First-principles data

crystal & space group & case & experimental value & method & remark & result \\
\hline
Sc$_2$AuAg$_3$ & P4mm & - & - & PBEsol & - & mean density of states in a window of roughly ±0.4 eV centred on E$_F$ 0.375 states/eV per atom \\
Ca$_2$Au$_2$AsSb(11$\bar{2}$0) surface & P3m1 & 4.5 Å slab & - & PBEsol & - & ionization potential 3.8 eV \\
Mg$_6$CoSn$_2$ & P$\bar{6}$2m & point defect Au$_{Mg}$ (13-fold site), substitution level 1/18 & - & r²SCAN+rVV10 & - & mean density of states in a window of roughly ±0.4 eV centred on E$_F$ 0.392 states/eV per atom \\
YFeF$_6$ & Fm$\bar{3}$m & - & - & PBEsol & - & bulk elastic modulus 90 GPa \\
MgHgSe2 & I-42d & (110) surface, 10.6 Å film & - & LDA & - & conduction band minimum below the vacuum level 4.7 eV \\
CaMn$_2$NP & - & (100)-cut slab, approximately 7 Å thick, indexed in the ordered unit cell, with Fe on the outermost Mn sites & - & HSE06 & - & magnetic moment per atom 1.1 Bohr magnetons per atom \\
Zr$_2$Si & I4/mcm & point defect Cd$_{Si}$, dopant: Cd, 25% & - & SCAN+rVV10 & - & mean density of states in a window of roughly ±0.4 eV centred on E$_F$ 0.706 states/eV per atom \\
IrAsTe(001) surface & P2$_1$3 & 15.4 Å slab & - & PBEsol & - & conduction band minimum below the vacuum level 4.6 eV \\
La$_2$Ta$_4$Si$_3$GeC$_2$ & I4mm & - & - & optB86b-vdW & doubtful: it includes the strain energy of another functional's geometry & E$_{mix}$ (ref. LaTa$_2$Si$_2$C and LaTa$_2$Ge$_2$C, both P4/mmm) -0.728 meV atom⁻¹ \\
InSn & P$\bar{6}$m2 & point defect Ga$_{In}$, substitution level 1/18 & - & HSE06 & - & energy of substitution 0.2 eV \\
MgPtPdAl(110) surface & F$\bar{4}$3m & 17.4 Å slab & - & HISS & - & work function φ 4.5 eV \\
TiAlN$_2$ & I$\bar{4}$2d & point defect Zn$_{Al}$, substitution level 1/8 & - & PBEsol & - & energy of substitution 1.5 eV \\
1T-PdSe$_2$ & P$\bar{3}$m1 & atomically thin sheet, 3-layer-thick film & PdSe2 (puckered pentagonal layered, Pbca): work function 4.88 eV (film, 20 layers, Kelvin probe force microscopy) & rVV10 & - & work function φ 5.4 eV \\
LiZrPtGa(110) surface & F$\bar{4}$3m & 6.7 Å slab & - & r2SCAN & - & ⟨d$_{NN}$⟩ 2.617 Å; distance between the top and bottom atomic planes of the slab 7.101 Å; minimum distance between any two atoms 2.535 Å \\
PdAu & Pmma & neutral Au vacancy, 32-atom cell & - & HSE06 & - & mean density of states in a window of roughly ±0.4 eV centred on E$_F$ 0.530 states/eV per atom \\
Ti6Ni2N & C2/m & - & - & PET-OMat-S (machine-learned potential) & - & enthalpy of formation -0.6 eV/atom \\
SbTe & P-3m1 & Pt substituting for Sb (site 3 of 3), 1 in 18 & - & r²SCAN+D3(BJ) & doubtful & energy of substitution 0.5 eV \\
Pt3TeSSe4 & P3 & - & - & r²SCAN+rVV10 & - & cell length a 6.500 Å; cell parameter along the c axis 5.348 Å \\
HfGe$_2$ & C2/c & - & - & HISS & - & mean density of states in a window of roughly ±0.4 eV centred on E$_F$ 0.226 states/eV per atom \\
TaNb$_2$MoCo$_{12}$ & I4mm & point defect Mo$_{Nb}^{0}$ (site 1 of 2), 32-atom cell, μ$_i$ = μ$_i$(pure element) & - & PET-OMat-S (machine-learned potential) & - & E$_{form}$ 0.6 eV \\
monoclinic AlNbO$_4$ & - & point defect Zr$_{Al}$, substitution level 1/6 & - & r2SCAN & - & energy of substitution 0.4 eV \\
V$_2$GaC MAX phase & - & point defect Y$_{V}$, dopant: Y, 25% & - & WC & doubtful: the average over energy may be far from the value at the Fermi level itself, and can even change the other way & mean density of states in a window of roughly ±0.4 eV centred on E$_F$ 0.585 states/eV per atom \\
MnFe$_3$(110) surface & P4/mmm & 5.9 Å slab & - & MEAM (force field) & - & E$_{surf}$ 2.1 J/m² \\
BaZnO2 & P3121 & - & volume 17.00 Å³/atom (diffraction) & rigid-ion Morse (force field) & - & average volume per atom 17 Å³ per atom \\
infinite-layer LaNiO$_2$ & - & point defect Pd$_{Ni}$, substitution level 1/8 & - & HSE06 & - & mean density of states in a window of roughly ±0.4 eV centred on E$_F$ 0.048 states/eV per atom; net magnetic moment of the simulation cell (spin only) 0.016 μ_B; maximum spin magnetic moment on a single atom 1.048 μ_B \\
ZnAg$_5$Nb$_2$S$_8$ & P1 & short dopant–dopant distance & - & HISS & - & net magnetic moment of the simulation cell (spin only) 2 μ_B \\
TaPd$_5$Zn$_4$ & P4/mmm & point defect V$_{Ta}^{0}$, 40-atom cell, μ$_i$ = μ$_i$(pure element) & - & HSE06 & doubtful: it includes the strain energy of another functional's geometry & E$_{form}$ 1.8 eV \\
RhCo$_4$ & I4/mmm & - & - & r2SCAN & - & lowest Γ-point phonon frequency excluding acoustic modes (imaginary reported as negative) 117.2 cm⁻¹ \\
Ca$_2$MgO$_3$(001) surface & Immm & 9.8 Å slab & - & MS-PBEl & - & ionization potential 3.2 eV \\
Ti$_3$Ru$_8$Al$_5$ & I4mm & point defect V$_{Al}^{0}$ (site 5 of 5), 32-atom cell, μ$_i$ = μ$_i$(pure element) & - & optPBE-vdW & doubtful: it includes the strain energy of another functional's geometry & E$_{form}$ 3.9 eV \\
ε-Au$_3$In(001) surface & - & 5.1 Å slab & - & MACE-MPA-0 (machine-learned potential) & - & E$_{surf}$ 0.4 J/m² \\
K$_2$NaCdF$_6$ & I4/m & - & - & r2SCAN & - & enthalpy of formation -2.5 eV/atom \\